compound & symmetry & case & method & remark & maximum zone-center phonon frequency (no LO-TO splitting) [cm^-1] & measured \\
\hline
Ru$_{3}$Rh & Pm$\bar{3}$m, no. 221 & +1% (110) biaxial strain & DFT (PBE) & without LO-TO splitting & 181 & - \\
SbInSe$_{2}$Te & - & free-standing 2D crystal, strained +1% along both in-plane axes & PET-OMAD-S (machine-learned potential) & without LO-TO splitting & 188 & - \\
rubidium bromide (RbBr) & Pm$\bar{3}$m, no. 221 & - & DFT-LDA & without LO-TO splitting & 89 & RbBr (Fm-3m): highest zone-centre phonon = 88 cm⁻¹ (film, far-infrared transmission) \\
WSeTe & - & free-standing 2D crystal & DFT (PBE) & without LO-TO splitting & 273 & - \\
wurtzite zinc telluride & P6$_{3}$mc, no. 186 & -3% axial strain in the [0001] direction & DFT (PBEsol) & without LO-TO splitting & 194 & unstrained ZnTe (zinc blende, F-43m): highest zone-centre phonon = 177 cm⁻¹ (single crystal, 300 K, off-resonance Raman) \\
Zr$_{4}$AlN$_{3}$ & P6$_{3}$/mmc, no. 194 & at the lattice parameters of Ti$_{4}$AlN$_{3}$ & PET-MAD-S 1.6 (machine-learned potential) & without LO-TO splitting & 720 & - \\
In$_{2}$SeS & P$\bar{6}$m2, no. 187 & - & PBE+D3(BJ) & without LO-TO splitting & 275 & - \\
lithium hexafluorostannate (Li$_{2}$SnF$_{6}$) & P$\bar{3}$1m, no. 162 & +1% axial strain in the [11$\bar{2}$0] direction & DFT (PBE) & without LO-TO splitting & 529 & - \\
Zn$_{7}$S$_{2}$Se$_{5}$ & R3m, no. 160 & - & SevenNet-l3i5 (machine-learned potential) & without LO-TO splitting & 300 & - \\
HfS2 & P-3m1 & on the lattice of NbS2 & PBE+D3(BJ) & without LO-TO splitting & 374 & unstrained HfS2 (1T, P-3m1): highest zone-centre phonon = 337.4 cm⁻¹ (single crystal, 300 K, Raman scattering) \\
PtCo2NiSi4 & Pm & - & PET-OMat-S (machine-learned potential) & without LO-TO splitting & 438 & - \\
RhFe$_{4}$ & R$\bar{3}$m, no. 166 & - & PET-OMat-S (machine-learned potential) & without LO-TO splitting & 244 & - \\
B2 TiRu & Pm$\bar{3}$m, no. 221 & - & revPBE & without LO-TO splitting & 219 & - \\
ScPb$_{2}$TaO$_{6}$ & Amm2, no. 38 & - & DFT (PBEsol) & without LO-TO splitting & 742 & ScPb2TaO6 (Fm-3m): highest zone-centre phonon = 830 cm⁻¹ (Raman scattering) \\
ScAlN2 & R-3m & - & DFT (PBEsol) & without LO-TO splitting & 681 & - \\
germanium diselenide (GeSe$_{2}$) & I$\bar{4}$2d, no. 122 & uniaxial [001] strain of +4.5%, laterally clamped & DFT (PBEsol) & without LO-TO splitting & 275 & - \\
3R-molybdenum ditelluride & R3m, no. 160 & - & optB88-vdW & without LO-TO splitting & 275 & MoTe2 (P63/mmc): highest zone-centre phonon = 290 cm⁻¹ (micro-Raman) \\
Sc2AgSnN4 & P-6m2 & - & PET-MAD-S 1.6 (machine-learned potential) & without LO-TO splitting & 556 & - \\
W2MoSi6 & C222 & at 5 GPa & PET-OMat-S+D3(BJ) (machine-learned potential) & without LO-TO splitting & 453 & - \\
NbPt$_{2}$Si$_{3}$ & Pmc2$_{1}$, no. 26 & - & PET-OMAD-S (machine-learned potential) & without LO-TO splitting & 419 & - \\
InScS3 & P63/mmc & - & MACE-MPA-0 (machine-learned potential) & without LO-TO splitting & 388 & - \\
CuAu-I-type Ga$_{2}$SbAs & - & (110) plane strained biaxially by +1.6%, remaining dimensions unchanged & DFT (PBE) & without LO-TO splitting & 223 & - \\
MgZn$_{3}$S$_{2}$Se$_{2}$ & P3m1, no. 156 & -0.75% axial strain in the [0001] direction & DFT (PBE) & without LO-TO splitting & 367 & - \\
Ga2S2Te & I4/mmm & - & PET-MAD-S 1.6 (machine-learned potential) & without LO-TO splitting & 248 & - \\